Formula; Symmetry; Case; Method; Result; lab value
Pb2ZnS2Se; Cmc21; -1% biaxial strain in the (001) plane; N12-SX; theoretical smallest direct gap 2.308 eV; -
BaCaSn2O6; P4/mmm; -; GW (G₀W₀@HSE06); theoretical smallest direct gap 3.690 eV; -
Pb4CaTe5; R-3m, No. 166; -; evGW@r2SCAN; theoretical smallest direct gap 1.385 eV; -
C4Cl3CoO4Si; R3, No. 146; -1.5% uniaxial deformation along [11-20]; HSE06+D3; "theoretical smallest direct gap 5.432 eV; energy difference ΔE with respect to the unstrained lattice 0.119 meV atom⁻¹; axial stress under uniaxial loading (tensile positive) -0.057 GPa"; -
LuAlH6; R-3m, No. 166; under 8 GPa; PBEsol; theoretical smallest direct gap 2.471 eV; -
gamma-TeO2; P212121; +4.5% shear strain between [010] and [100]; DD-r2SCANH; theoretical smallest direct gap 5.408 eV; unstrained TeO2 (alpha-TeO2 (paratellurite), P41212): smallest direct gap 3.79 eV (powder, diffuse reflectance spectroscopy)
87R-SiC; R3m; -1.5% uniaxial strain along [1-100]; HSE06; "theoretical smallest direct gap 4.066 eV; energy difference ΔE with respect to the unstrained lattice 3.634 meV atom⁻¹; axial stress under uniaxial loading (tensile positive) -7.564 GPa"; unstrained SiC (cubic, F-43m): smallest direct gap 6.0 eV (300 K)
Sr2Sc2O5; P4/mmm, No. 123; -; DD-r2SCANH; theoretical smallest direct gap 4.518 eV; -
ordered GaTe0.625Se0.375; Pm, No. 6; Pm chemical order, 53% hetero-pairs; HSE06+D3; "theoretical smallest direct gap 1.240 eV; energy difference ΔE with respect to the Pm arrangement having 36% dissimilar-atom pairs -6.771 meV atom⁻¹"; -
ordered ZnSe0.2Te0.8; I-4, No. 82; -; LDA; theoretical smallest direct gap 1.062 eV; -
C13H16Ru; P-1, No. 2; under 2 GPa; r2SCAN0; theoretical smallest direct gap 5.168 eV; -
MgCd3S2Se2; R-3m; -; HSE06; theoretical smallest direct gap 1.195 eV; -